Calculated properties

Formula; Space group; Case; lab value; Method; Remark; Result
SrAu₂GaAl; I4̄m2, tetragonal; -; -; DFT (r2SCAN); -; volume 21.6 Å³ per atom
TiHf₂TaO₈; C222, orthorhombic; -; -; hybrid DFT (HSE06); "not the ground state; doubtful: it includes the strain energy of another functional's geometry"; formation energy -3.33 eV per atom
PN2Cl5; P1; -; -; GW (G0W0 from HSE06); -; calculated smallest direct gap 7.052 eV
Ca₃V₂O₇; I4/mmm, tetragonal; -; -; PET-OMat-S (machine-learned potential); -; volume 12.1 Å³ per atom
CuAl2-type iron distannide; -; -; volume 18.97 Å³/atom (diffraction); PET-OMat-S (machine-learned potential); -; volume 19.2 Å³ per atom
Cu2ZnSnS4; Pmn21; at 12 GPa; -; DFT (r2SCAN); -; median energy of the optical transitions 5.478 eV
Ta₃Mn₂Ag; P4/mmm, tetragonal; -; -; RPA@r2SCAN; doubtful: it includes the strain energy of another functional's geometry; formation energy 0.03 eV per atom
Sr₂Cu₂Cr₂TeS₅; Pm, monoclinic; lattice fixed to that of Ba₂Cu₂Cr₂TeS₅; -; DFT (r2SCAN); -; "mean distance to the nearest neighbour 2.528 Å; mean distance from the Sr site to its first shell of neighbours 3.322 Å"
Hg₂Zn₃S₂Te₃; R3m, rhombohedral; -1.5% [11̄00] uniaxial strain; -; N12; -; "energy relative to the unstrained cell 0.887 meV/atom; uniaxial stress, positive in tension -0.701 GPa"
Na₂Sc₂SbCl₅; I4/mmm, tetragonal; pressure: 1 GPa; -; optB88-vdW; -; density of states within about 0.2 eV of the Fermi level 0.344 states/eV per atom
Bi₄Sb₂Se₃; P3̄m1, trigonal; -; -; MACE-MPA-0+D3(BJ) (machine-learned potential); -; lowest optical phonon at the zone centre (negative if imaginary) 25.75 cm⁻¹
CoPtBr₆; C2/m, monoclinic; moments aligned ferromagnetically; -; r2SCAN+rVV10; -; "lattice constant a 6.410 Å; lattice constant b 11.08 Å; lattice constant c 6.321 Å; density 5.431 g/cm³; mean distance to the nearest neighbour 2.493 Å; β of the conventional cell 92.80 °"
Ba₂CrNbO₆; Fm3̄m, cubic; +0.8% [111] uniaxial strain; -; r2SCAN+rVV10; not the ground state; electron effective mass 0.61 electron masses
CoAu₂CuIn; P3m1, trigonal; -; -; MACE-MPA-0 (machine-learned potential); -; formation energy 0.18 eV per atom
HgZn₆Te₇; R3m, rhombohedral; -; -; DFT (r2SCAN); -; "density 5.976 g/cm³; mean distance to the nearest neighbour 2.658 Å; lattice constant a 4.366 Å; lattice constant c 75.03 Å; mean distance from the Hg site to its 4 nearest neighbours 2.790 Å"
Cr3NbHf2N6; P3m1; -; -; PET-OMat-S (machine-learned potential); -; "elastic constant C44 131.8 GPa; Poisson's ratio (Hill average) 0.265; longitudinal speed of sound in a polycrystal 6.253 km/s; transverse speed of sound in a polycrystal 3.538 km/s; elastic Debye temperature 540.9 K"